[MACE-MPA-0 (machine-learned potential)] Rb4TiVF10 (rubidium titanium vanadium fluoride) (C2/m): volume = 19.6 Å³/atom
[DFT (PBEsol)] Ba-Au-In compound Ba3Au4In2 (C2/m), -1.6% uniaxial strain along [010]: volume = 28.2 Å³/atom
[DFT (PBEsol)] FeGe2 (iron germanide) (P4/mmm), spins alternating (110) planes: volume = 14.1 Å³/atom
[DFT (PBEsol)] Mn-Co-Zn compound MnCoZn4 (Immm): volume = 12.7 Å³/atom
[rev-vdW-DF2] VMo2S4Te2 (P3m1): volume = 20.4 Å³/atom
[GFN1-xTB (tight binding)] Ga2AlP3 (gallium aluminum phosphide) (Cm), at 4 GPa: volume = 21.0 Å³/atom
[r2SCAN+D3(BJ)] GeP2O6F2 (P-3): volume = 11.8 Å³/atom
[mBEEF] BaSrPt2O6 (P3m1): volume = 15.4 Å³/atom
[hybrid DFT (HSE06)] CrB-type GaLa: volume = 28.4 Å³/atom
[r2SCAN+rVV10] ZrSnPt2Se8 (zirconium tin platinum selenide) (Pm): volume = 24.0 Å³/atom
[optPBE-vdW] Co2FeSi (cobalt iron silicide) (Fm-3m): volume = 11.2 Å³/atom
[hybrid DFT (HSE06)] Ru2Ta3CN4 (P3m1): volume = 10.7 Å³/atom
[PET-MAD-S 1.6 (machine-learned potential)] Zr-Zn-Al compound Zr2Zn3Al3 (Pmmm), -1.5% biaxial strain in the (100) plane: volume = 16.3 Å³/atom
[DFT (PBEsol)] Pb3HgSe4 (P4/mmm): volume = 27.0 Å³/atom
[DFT (r2SCAN)] Cr-Fe-Pt compound Cr2FePt9 (P4/mmm): volume = 14.8 Å³/atom
[HSEsol] ordered ScSe0.2S0.8 (Immm), -1% uniaxial strain along [100]: volume = 17.4 Å³/atom
[PBEsol+D3(BJ)-ATM] delafossite CuLaO2 (R-3m), -0.8% biaxial strain in the (10-10) plane: volume = 17.2 Å³/atom [lab value: unstrained CuLaO2 (R-3m): volume = 18.10 Å³/atom (diffraction)]
[MS0] Ti4Si2SnPb (P2/m): volume = 19.0 Å³/atom
[DFT (PBEsol)] Np3Se4 (neptunium selenide) (I-43d): volume = 22.3 Å³/atom [lab value: volume = 24.56 Å³/atom (diffraction)]
[SevenNet-0 (machine-learned potential)] GeIrF6 (P-3): volume = 14.0 Å³/atom
[PET-OMat-S (machine-learned potential)] CrGa3 (I4/mmm) (remark: not the ground state): volume = 15.4 Å³/atom
[DFT (r2SCAN)] MoCoNi2Si5 (Imm2): volume = 13.3 Å³/atom
[MACE-MPA-0+D3(BJ) (machine-learned potential)] AlGa3Te3Se (Cm), +1% biaxial strain in the (001) plane: volume = 28.3 Å³/atom
[DFT (r2SCAN)] Fe-Pt-Ni compound FePtNi14 (Amm2), -1.5% biaxial strain in the (100) plane: volume = 10.8 Å³/atom